Simulation summary

## CuPt-ordered Ga2AsSb, (11-20) surface, 6.4 Å thick film
r²SCAN results
remark: doubtful: it includes the strain energy of another functional's geometry
E_surf: 0.62 J/m²

## Mg3ZnO4 (Pm-3m)
r²SCAN results
calculated E_g: 3.05 eV

## TiTaSi2 (R-3m), (11-20) surface, 7.2 Å thick film
optB86b-vdW results
work function φ: 4.70 eV

## 3C-carborundum
MACE-MPA-0 (machine-learned potential) results
V/N: 10.6 Å3/atom
lab value: volume 10.35 Å³/atom (diffraction)

## WSTe (R3m), ultrathin sheet, N = 3 layers
vdW-DF results
remark: doubtful
work function φ: 3.03 eV

## Ge2SiN4 (P21/m)
GGA-PBE results
calculated E_g: 2.67 eV

## GaAlAs2 (P1), Hg substituting for Ga (site 1 of 3), 1 in 6
DFT-LDA results
calculated largest eigenvalue gap in the neighborhood of the Fermi level: 0.730 eV
calculated energy gap between occupied and unoccupied states: 0.000 eV

## TiMoN2 (P-6m2), Sb_Mo, 11.1% Sb substitution
GGA-PBEsol results
a-axis length: 2.861 Å
cell length c: 5.531 Å
⟨d_NN⟩ (dopant site, 6-fold coordination): 2.277 Å
per-atom volume change ΔV/V_0: 1.752 %

## vacancy-ordered double perovskite cesium hexachlorostannate(IV), (111) surface, 12.4 Å thick film
GGA-PBE results
VBM depth below vacuum: 6.85 eV

## BaTi2As2O (P4/mmm), F substituting for O, 1 in 4
GGA-PBEsol results
DOS near E_F (about ±0.4 eV): 0.647 states/eV per atom

## HfMn3Fe3Si4Ge2 (P1)
DFT-LDA results
remark: not the ground state; doubtful: it includes the strain energy of another functional's geometry
energy relative to the composition-weighted average of HfMn3Fe3Ge6 and HfMn3Fe3Si6 in their P2 forms: -5.327 meV per atom

## ZrTiS6, ultrathin sheet
r2SCAN+D3(BJ)-ATM results
hole eff. mass (directional harmonic avg.): 0.497 m_0
ΔE_mix vs. isostructural 2D TiS3 and 2D ZrS3: 17.25 meV per atom